1. RbNaLi₂Se₂ in No. 99: DFT (PBEsol) volume per atom 24.2 Å^3/atom
2. MgBiO₃ in No. 148, biaxially strained by -1% in the (101̄0) plane: DFT (PBEsol) ΔE vs. the undeformed cell 1.933 meV atom⁻¹, direction-averaged in-plane stress σip (positive for tension) -2.300 GPa
3. Li₂ReCl₆ in No. 148: r2SCAN+rVV10 (remark: doubtful: it includes the strain energy of another functional's geometry) heat of formation -1.46 eV per atom
4. PdSiTe in F-43m, on the lattice of PdGeTe: r2SCAN meta-GGA D(E) averaged from about 0.2 eV below to about 0.2 eV above EF 0.185 states/eV per atom, average vF 4.733 10⁵ m/s, unscreened plasma energy averaged over polarisation directions 1.966 eV, ρ × λ (directional average) 70.26 10⁻¹⁶ Ω m²
5. ZrTi₂Se₆ in No. 148: rVV10 lowest ω_opt(Γ) (< 0 if imaginary) 70.25 cm-1
6. Rb₂MgGeTe₄ in No. 121, biaxially strained by +1.6% in the (100) plane: B3LYP calculated minimum direct band gap 2.115 eV
7. PdO₂ in No. 186, +1.5% (0001) biaxial strain, out-of-plane dimension fixed: r2SCAN+rVV10 calculated Eg 1.15 eV
8. Pb₆CdSe₇ in No. 139: r2SCAN+rVV10 calculated Eg 0.72 eV
9. ScSbS in P4/nmm: HSE06 hybrid DFT volume per atom 22.4 Å^3/atom
10. AlNbO₄ in No. 65: r2SCAN meta-GGA calculated Eg 1.85 eV
11. Zr₄CO in No. 10: HSE06 hybrid DFT calculated Eg 0.00 eV
12. Ir5GaAl4 in P4/mmm: PET-MAD-S 1.6 (machine-learned potential) heat of formation -0.92 eV per atom
13. γ′-Pt₃Al, biaxially strained by -1.6% in the (110) plane: r2SCAN meta-GGA (remark: without LO-TO splitting) highest optical phonon frequency at Γ 232 cm-1
14. skippenite (Bi2Se2Te) in R-3m, +1.5% biaxial strain in the (0001) plane: r2SCAN+D3(BJ) (0001) out-of-plane strain -1.709 %
15. TiVBr₆ in No. 162: optPBE-vdW volume per atom 29.7 Å^3/atom
16. Au₂CuAl in No. 123, using the Pt₂CuAl cell parameters: HSE06 hybrid DFT D(E) averaged from about 0.2 eV below to about 0.2 eV above EF 0.221 states/eV per atom, average vF 13.12 10⁵ m/s
17. ordered GaP₀.₆Sb₀.₄ in No. 44: r2SCAN+D3(BJ)-ATM calculated Eg 0.58 eV
18. Zr₃SeTe₅ in No. 156: r2SCAN+D3(BJ) lowest ω_opt(Γ) (< 0 if imaginary) 20.17 cm-1
19. VFeO₃ in No. 146: MS1 (remark: doubtful: it includes the strain energy of another functional's geometry) heat of formation -1.99 eV per atom
20. SiC in No. 136, -2% [100] uniaxial strain: DFT (PBEsol) calculated minimum direct band gap 2.502 eV [experiment: unstrained SiC (cubic, F-43m): smallest direct gap = 6.0 eV (300 K)]
21. BeMgSn2P4 in I-42m: DFT (PBEsol) harmonic average of the effective mass of holes over crystal directions 0.215 m_e, polycrystalline shear modulus in the Voigt-Reuss-Hill approximation 36.37 GPa, VRH Young's modulus 93.00 GPa, single-crystal elastic constant C11 110.0 GPa, single-crystal elastic constant C12 52.90 GPa
22. Rb₃MoO₃F₃ in No. 146: optB88-vdW heat of formation -2.80 eV per atom
23. fluorite-type PtAl₂ in No. 225, +1.2% [111] uniaxial strain: MS1 volume per atom 17.2 Å^3/atom [experiment: unstrained PtAl2 (Fm-3m): volume = 17.20 Å³/atom (diffraction)]
24. Y₂PdAl₆ in No. 164: DFT (PBEsol) resistivity ρ at 300 K 30.8 μΩ-cm